Computed values

Nb3Sb (Pm-3n), +1.6% uniaxial strain along [001], other dimensions held by PBE -> computed VBM–CBM gap 0.0 eV; vs measured: unstrained Nb3Sb (Pm-3n): band gap 0 eV (a metal, no gap)
HfReS2Te2 (Imm2), +1% biaxial strain in the (001) plane by PET-MAD-S 1.6 (machine-learned potential) -> strain-induced change in total energy 1.232 meV per atom, avg. in-plane stress (+ = tension) 0.797 GPa
Ce3Ga (Pm-3m) by PBEsol (remark: doubtful) -> net magnetization 0.2 μ_B/atom
rhombohedral MoSTe (R3m), (0001)-plane biaxial strain: -2.4%, cell clamped out of plane by LDA -> computed E_g^dir 1.077 eV
cubic vanadium nitride (VN) (Fm-3m) by LDA -> lattice constant a 4.047 Å, crystal density 6.508 g/cc, avg. NN distance r_NN 2.023 Å; vs measured: a = 4.128 Å (NaCl type), density 6.13 g/cm³ (rock-salt (B1), theoretical density from lattice constant)
orthorhombic sodium magnesium fluoride (NaMgF3) (Pnma), under uniaxial strain of +4.5% in the [100] direction, other dimensions fixed by PBEsol -> strain-induced change in total energy 8.055 meV per atom, axial stress under uniaxial loading (tensile positive) 5.598 GPa
hexagonal hafnium phosphide (Hf2P) (P-62m) by RPBE -> density of states N(E) averaged over approximately E_F ± 0.2 eV 0.734 states/eV per atom
CdZnTe2 (P3m1), -3% uniaxial strain along [11-20], other dimensions held by PBE -> avg. NN distance r_NN 2.704 Å, smallest first-neighbour distance of tellurium 2.662 Å, first-shell Te bond distance (max.) 2.833 Å
TiPdSi (F-43m) by HSE06 -> computed E_g^dir 2.110 eV
HfNbV2O8 (C2/m), -1.2% biaxial strain in the (100) plane by RPBE -> net magnetization 0.2 μ_B/atom
CaIn2P2 (P63/mmc) by RPBE -> V/N 26 Å³ per atom; vs measured: volume 24.39 Å³/atom (90 K, diffraction)
rhombohedral SbFe3O6 (R3) by PBEsol (remark: doubtful) -> formation energy from the elements -1.3 eV/atom
monoclinic silver copper oxide (Ag3Cu5O4) (Cm), +0.8% [001] uniaxial strain by PBEsol -> V/N 14 Å³ per atom
YScInN3 (Imm2) by r2SCAN0 -> computed VBM–CBM gap 3.3 eV
orthorhombic intermetallic Zr2V3W4Mo (Cmm2) by rev-vdW-DF2 -> density of states N(E) averaged over approximately E_F ± 0.2 eV 0.978 states/eV per atom
tetragonal Sn2Si3Ge5 (I-4m2), +1.2% (001) biaxial strain by GFN1-xTB (tight binding) -> V/N 25 Å³ per atom
hcp Ni (P63/mmc) by PBE -> V/N 11 Å³ per atom; vs measured: Ni (Fm-3m): volume 10.94 Å³/atom (diffraction)
MoSSe, ultrathin sheet, under an in-plane biaxial strain of +1.2% by PBEsol -> E_vac − E_VBM 5.6 eV
rhombohedral intermetallic Sn5Ga3 (R-3m) by PBEsol -> DOS(E_F) 0.431 states/eV per atom
trigonal cadmium sulfide (CdS) (P3m1) by PBE (remark: doubtful) -> ε_∞ (isotropic average) 6.188, directionally averaged long-wavelength refractive index 2.488; vs measured: CdS (P63mc): electronic permittivity 5.26; CdS (phase not stated): refractive index 2.5 (average index, visible)
PtSe (Fm-3m) by PBEsol -> V/N 18 Å³ per atom
β-Ge3N4 (P63/m), started as P63 by PET-MAD-S 1.6 (machine-learned potential) -> energy relative to the P63/m phase 0.00 meV per atom
tetragonal Sr3RbAsSe2 (P4/mmm) by PBEsol -> formation energy from the elements -1.3 eV/atom
orthorhombic yttrium gallium aluminum nitride (Y2GaAlN4) (Pmm2) by PET-OMAD-S (machine-learned potential) -> formation energy from the elements -1.2 eV/atom